triclinic AsCdGe<sub>2</sub>MgP<sub>3</sub> (space group #1); r2SCAN meta-GGA; volume: 22.9 Å^3/atom
rhombohedral Al<sub>4</sub>As<sub>7</sub>In<sub>3</sub> (space group #160); r2SCAN meta-GGA; volume: 25.2 Å^3/atom
tetragonal Al<sub>5</sub>Rh<sub>4</sub>Ru (space group #123); HSE06 hybrid DFT; volume: 13.1 Å^3/atom
Ag2ZnSiS4 (space group I-4); HISS; volume: 20.8 Å^3/atom
Sr2LaTaSe6 (space group R-3); PET-OMat-S (machine-learned potential); volume: 30.5 Å^3/atom
hexagonal AlGaY (space group #187); r2SCAN meta-GGA; volume: 20.9 Å^3/atom
tetragonal MgO<sub>3</sub>Zn<sub>2</sub> (space group #139), under biaxial strain of +1.5% in the (001) plane; LAK; volume: 10.0 Å^3/atom
monoclinic O<sub>7</sub>Sr<sub>2</sub>V<sub>2</sub> (space group #12); DFT (PBEsol); volume: 16.2 Å^3/atom [lab value: O7Sr2V2 (P41): volume 14.50 Å³/atom (diffraction)]
tetragonal Mg<sub>3</sub>O<sub>4</sub>Zn (space group #123), -3% uniaxial strain parallel to [100]; r2SCAN meta-GGA; volume: 9.2 Å^3/atom
rhombohedral Ca<sub>2</sub>STe (space group #166); DFT-LDA; volume: 25.5 Å^3/atom
orthorhombic Ga<sub>2</sub>IrSc (space group #63), +1.5% uniaxial strain parallel to [010]; DFT (PBEsol); volume: 16.5 Å^3/atom
orthorhombic H<sub>2</sub>HfSe (space group #31), +1% uniaxial strain parallel to [100]; DFT (PBEsol); volume: 11.7 Å^3/atom